Calculated properties

According to r2SCAN+rVV10, KLiS·3H2O (R3) has a mean atomic volume of 12 Å3/atom.

At the r2SCAN+U level, U2O5 (Cm) shows a mean atomic volume of 13 Å3/atom. When U2O5 (Pnma) is measured, the volume is 16.04 Å³/atom (diffraction).

According to r2SCAN+U, CsCoF4 (#123) has a mean atomic volume of 17 Å3/atom. As measured, CsCoF4 (I-4c2) has a volume of 16.57 Å³/atom (diffraction).

At the r2SCAN+rVV10 level, TlCuZrTe3 (#63) shows a mean atomic volume of 28 Å3/atom.